Simulation summary

In6NP2As3 in P3m1 was studied in r²SCAN, where its atomic volume equals 25.3 Å3/atom.
CsCl-type NiMn (at 10 GPa) was studied in PET-OMat-S (machine-learned potential), where its atomic volume equals 11.9 Å3/atom. When NiMn (P4/mmm) at ambient pressure is measured, the volume is 11.89 Å³/atom (diffraction).
Within r²SCAN+rVV10, CdIn2HfO4 in P-3m1 is found to have an atomic volume of 17.2 Å3/atom.
Within MACE-MPA-0 (machine-learned potential), InGaAl2P4 in P3m1 (P3m1 order with 40% unlike pairs) is found to have an atomic volume of 22.2 Å3/atom.
Within r²SCAN+rVV10, SnGeSe₄ in P3̄m1, no. 164 is found to have an atomic volume of 24.7 Å3/atom.
rhombohedral graphite (carbon) in R3̄m, no. 166 (+2% biaxial strain in the (0001) plane) was studied in DFT-LDA, where its atomic volume equals 8.7 Å3/atom. Experimentally, unstrained C (R-3m) has a volume of 8.74 Å³/atom (diffraction).
ZrSiC₂ in R3m, no. 160 (at 5 GPa) was studied in MACE-MPA-0+D3(BJ) (machine-learned potential), where its atomic volume equals 12.7 Å3/atom.
Within GGA-PBEsol, Ba₂ZrTiO₆ in Pmm2, no. 25 (+0.75% uniaxial strain along [001]) is found to have an atomic volume of 13.8 Å3/atom.
YAl₃N₄ in Pmmm, no. 47 was studied in PET-MAD-S 1.6 (machine-learned potential), where its atomic volume equals 10.0 Å3/atom.
Within r²SCAN+D3(BJ), HfZr₃O₈ in P4̄2m, no. 111 is found to have an atomic volume of 11.1 Å3/atom.
Within PBE+D3(BJ), Mg₃H₄Se₅ in P3̄m1, no. 164 (at 4 GPa) is found to have an atomic volume of 16.1 Å3/atom.
Within GGA-PBEsol, AlGaO₃ in Pnma, no. 62 is found to have an atomic volume of 9.3 Å3/atom.
B2Nb2SO7 in Cm was studied in PET-OMat-S (machine-learned potential), where its atomic volume equals 10.5 Å3/atom.
Within MACE-MPA-0 (machine-learned potential), La₃Sn₄ in Cmcm, no. 63 (-2.25% uniaxial strain along [010]) is found to have an atomic volume of 30.7 Å3/atom.
Ge3Si5 in Amm2 was studied in GFN1-xTB (tight binding), where its atomic volume equals 22.8 Å3/atom.
Within PET-OMAD-S (machine-learned potential), PtNiTe₂ in R3m, no. 160 (+1.6% biaxial strain in the (0001) plane) is found to have an atomic volume of 21.1 Å3/atom.
CuHf in Pm3̄m, no. 221 was studied in PET-OMat-S (machine-learned potential), where its atomic volume equals 16.9 Å3/atom.
Within TPSS, zinc blende strontium oxide is found to have an atomic volume of 22.1 Å3/atom. As measured, SrO (Fm-3m) has a volume of 17.18 Å³/atom (diffraction).
Within rev-vdW-DF2, Cr₂PtSe₂Te₄ in P3m1, no. 156 is found to have an atomic volume of 23.8 Å3/atom.
Within GFN1-xTB (tight binding), Pb₄SSeTe₂ in C2/m, no. 12 is found to have an atomic volume of 27.1 Å3/atom.
Within GGA-PBEsol, PbCaRuO₄ in I4mm, no. 107 is found to have an atomic volume of 13.0 Å3/atom.
Ga2PAs in P3m1 (+3% biaxial strain in the (0001) plane) was studied in GFN1-xTB (tight binding), where its atomic volume equals 24.3 Å3/atom.
Within r²SCAN, ThSi (thorium monosilicide) in P6₃/mmc, no. 194 (started as NiAs type) is found to have an atomic volume of 28.5 Å3/atom. Experiment gives ThSi (Pnma) a volume of 24.08 Å³/atom (diffraction).
Within PET-MAD-S 1.6 (machine-learned potential), Al₈P₃As₅ in Cm, no. 8 (Cm order with 50% unlike pairs) is found to have an atomic volume of 22.0 Å3/atom.